Task: estimate the LDA result for a free-standing 2D crystal of SbI3 (-0.8% equibiaxial in-plane strain).
Answer: energy relative to the unstrained structure 0.565 meV per atom and mean normal membrane stress (tension positive) -0.212 N/m

Experimentally, Ti (Im-3m) has a volume of 17.68 Å³/atom (298 K, diffraction).
Q: What does GGA-PBEsol give for β-Ti?
A: The atomic volume is 16.5 Å³ per atom.

Q: What does GGA-PBE give for wurtzite CdSe (under uniaxial strain of +3% in the [11-20] direction, other dimensions fixed) (remark: without LO-TO splitting)?
A: The maximum zone-center phonon frequency (no LO-TO splitting) is 168 cm^-1.

Task: estimate the r²SCAN result for HfWO4 in Pc.
Answer: theoretical bandgap energy 0.00 eV

Task: estimate the GGA-PBEsol result for Pt3PdGeSi3 in Pm ((100) biaxial strain, ε = +1.5%).
Answer: unit-cell edge length a 5.521 Å, lattice constant b 3.663 Å, c-axis length 6.077 Å, D_calc 11.47 g cm⁻³, mean nearest-neighbour distance 2.436 Å and shortest Pd–neighbor distance in the first coordination shell 2.426 Å

Task: estimate the GGA-PBEsol result for Ni4AlAs3 in P-6m2 (-1% [0001] uniaxial strain).
Answer: strain averaged over the two transverse directions 0.328 %

Q: What does PBE+D3 give for PbSrSn2O6 in I-42m?
A: The theoretical minimum vertical band gap is 1.677 eV.

Q: What does GGA-PBE give for Ge3Sn in P3m1?
A: The heat of formation is 0.05 eV/atom.

Task: estimate the GGA-PBE result for ScSn3N4 in Pm-3m.
Answer: atomic volume 13.9 Å³ per atom

Q: What does GGA-PBE give for a sheet of InGaS2 (+1% uniaxial strain along a shortest lattice vector)?
A: The orientationally averaged effective hole mass (harmonic average) is 3.372 m0, the energy relative to the unstrained structure is 0.512 meV per atom and the σ2D (uniaxial, tensile positive) is 0.616 N/m.

Task: estimate the r²SCAN result for Co2PtNi in P4/mmm.
Answer: N(E) within ~0.2 eV of EF 0.778 states/eV per atom, average Fermi velocity 3.855 10⁵ m/s, near-EF spin polarization -64.84 % and largest atomic spin magnetic moment 2.136 μB

As measured, ZnS (F-43m) has a volume of 20.51 Å³/atom (diffraction).
Q: What does PET-OMat-S+D3(BJ) (machine-learned potential) give for zinc-blende ZnS in F-43m?
A: The atomic volume is 19.5 Å³ per atom.

Q: What does HSE give for RbLuTi2O6 in Amm2?
A: The theoretical bandgap energy is 4.01 eV.

Task: estimate the PET-MAD-S 1.6 (machine-learned potential) result for ScGaSe2Te in R3m (remark: doubtful: it includes the strain energy of another functional's geometry).
Answer: heat of formation -1.08 eV/atom

Task: estimate the GGA-PBEsol result for In5AlP6 in P-4m2 (at a pressure of 3 GPa).
Answer: change in cell volume -3.860 %

Task: estimate the PET-OMAD-S (machine-learned potential) result for Hf2Zr3C5 in R-3m.
Answer: C44 174.5 GPa